DFT results

Within r2SCAN0, C15 Fe2Y (Fd-3m, cubic) is found to have a formation energy per atom of 0.11 eV/atom.
In the lab, HfC (Fm-3m) shows a formation enthalpy of -230.1 kJ/mol (298 K). rocksalt HfC was studied in BEEF-vdW, with its ensemble's spread, where its formation energy per atom equals -0.92 eV/atom.
When Bi12GeO20 (I23) is measured, the volume is 15.82 Å³/atom (diffraction). Within rev-vdW-DF2, sillenite Bi12GeO20 is found to have an atomic volume of 16.1 Å3/atom.
In the lab, Zr2Nd2O7 (Fd-3m) shows a formation enthalpy of -4122 kJ/mol (298 K). pyrochlore Zr2Nd2O7 was studied in BEEF-vdW, where its formation energy per atom equals -3.48 eV/atom.
Measurements on V2Ni3O8 (Cmce) find a volume of 10.74 Å³/atom (diffraction). kagome-staircase V2Ni3O8 was studied in optB88-vdW, where its atomic volume equals 10.7 Å3/atom.
Measurements on FeCO3 (R-3c) find a C33 of 125 GPa (by Brillouin spectroscopy), a C44 of 41 GPa (by Brillouin spectroscopy) and a C66 of 59 GPa (give or take 3, by Brillouin spectroscopy). Within LAK, siderite (FeCO3) (R-3c, rhombohedral) is found to have a c33 of 141 GPa, a c44 of 41.9 GPa and a c66 of 52.6 GPa.
As measured, LaTe3 (Cmcm) has a Debye temperature of 180 K (from the low-temperature heat capacity, on a single crystal). Within r2SCANh, LaTe3 (Cmcm) is found to have a Debye temperature T_D of 180 K.
In experiments on GeO2 (P42/mnm), the bulk modulus is 265 GPa (rutile type, K' fixed at 4, high-pressure X-ray diffraction). Within DFT (PBE), rutile GeO2 is found to have a B_0 of 203 GPa.